Measurements on unstrained Ti (P63/mmc) find a volume of 17.66 Å³/atom (diffraction). We ran LDA on α-Ti (-1% axial strain in the [112̄0] direction) and found that its cell volume per atom is 16 Å3/atom.
We ran HSE on PtNiCuAl3 in P3m1 and found that its cell volume per atom is 13 Å3/atom.